Ir7Mo (Fm-3m)
functional: HSE06 hybrid DFT
DOS within ~0.4 eV of EF: 0.577 states/eV per atom

Ti2GaC MAX phase (P63/mmc), O substituting for C, 1 in 8
functional: DFT (PBEsol)
ΔE_sub: -3.7 eV

Nb3MoRu2 (P4/mmm), (110) surface, 9.0 Å film
functional: WC
remark: doubtful: it includes the strain energy of another functional's geometry
specific surface energy: 2.5 J m⁻²

HgS2Zn (Cm)
functional: MACE-MPA-0 (machine-learned potential)
mean atomic volume: 23 Å3/atom

Fr2KYBr6 (Fm-3m), (110) surface, 16.5 Å film
functional: SG4
IP: 6.1 eV

fcc zirconium
functional: r2SCAN-L
mean atomic volume: 23 Å3/atom
experiment: Zr (Im-3m): volume 23.72 Å³/atom (diffraction)

Cs2GeSe4 (P-1), neutral Xe interstitial, 28-atom cell
functional: mBJ
computed largest Eg near the Fermi energy: 2.491 eV
computed E_gap (HOMO-LUMO): 2.491 eV

MoS10Sn4 (C2/m), atomically thin sheet, number of layers: 2
functional: HSE06 hybrid DFT
remark: doubtful
electron affinity (EA): 6.2 eV

InLa2Pd4Si3 (P-4m2), neutral hydrogen in an interstitial position, relative to the pure elements, supercell of 30 atoms
functional: r2SCAN meta-GGA
defect formation enthalpy ΔHf: 0.2 eV

LiO6Si2Ti clinopyroxene (C2/c)
functional: PBEsol+DMFT
computed band-gap energy: 0.4 eV

Bi2Ti (Fddd)
functional: DFT (PBEsol)
formation energy: -0.2 eV atom⁻¹

Fe3Mn (P6_3/mmc), (0001) face, 5.8 Å thick
functional: TM
remark: doubtful: it includes the strain energy of another functional's geometry
specific surface energy: 2.4 J m⁻²

Hf2InZn3 (Fmmm), neutral vacant zinc site (next to 6 Hf, 1 In and 4 Zn), simulation box of 36 atoms
functional: HSE06 hybrid DFT
DOS within ~0.4 eV of EF: 0.398 states/eV per atom

MoTi4 (P2_1/m)
functional: BEEF-vdW
DOS within ~0.2 eV of EF: 1.382 states/eV per atom

Ag4Cu5 (I4/mmm)
functional: BEEF-vdW
remark: doubtful: it includes the strain energy of another functional's geometry
formation energy: 0.1 eV atom⁻¹

CdMgSSe (P4/mmm), (110) face, 13.6 Å thick
functional: HSE06 hybrid DFT
IP: 5.3 eV

NiRu3Y4 (I4/mmm), (100) face, 7.1 Å thick
functional: HSE06 hybrid DFT
remark: doubtful: it includes the strain energy of another functional's geometry
specific surface energy: 1.7 J m⁻²

Co5Ga6Ni (Cmmm)
functional: HSE06 hybrid DFT
remark: doubtful: it includes the strain energy of another functional's geometry
formation energy: -0.2 eV atom⁻¹

uranium oxyselenide (UOSe) (P4/nmm), chlorine replacing selenium, 25% Cl doping
functional: DFT (PBEsol)
lattice parameter a: 3.829 Å
cell length c: 6.931 Å
⟨dNN⟩ (dopant site, 13-fold coordination): 3.128 Å
volume change per atom: 0.583 %

ScIn2Al2N5 (Cm)
functional: PET-MAD-S 1.6+D3(BJ) (machine-learned potential)
mean atomic volume: 13 Å3/atom

O6Pb3Ru (Cmc2_1), neutral hydrogen in an interstitial position, relative to the pure elements, supercell of 40 atoms
functional: SevenNet-0 (machine-learned potential)
remark: doubtful: it includes the strain energy of another functional's geometry
defect formation enthalpy ΔHf: -0.8 eV

As2Cu2U (P-3m1), gold replacing copper, substituted fraction x = 1/12
functional: SevenNet-0 (machine-learned potential)
ΔE_sub: 0.0 eV

TaNbMoP3 (P3m1)
functional: MS1
DOS within ~0.4 eV of EF: 0.341 states/eV per atom

Cu2HgSnSTe3 (Cm), Cd substituting for Hg, 1 in 4
functional: WC
DOS within ~0.4 eV of EF: 0.155 states/eV per atom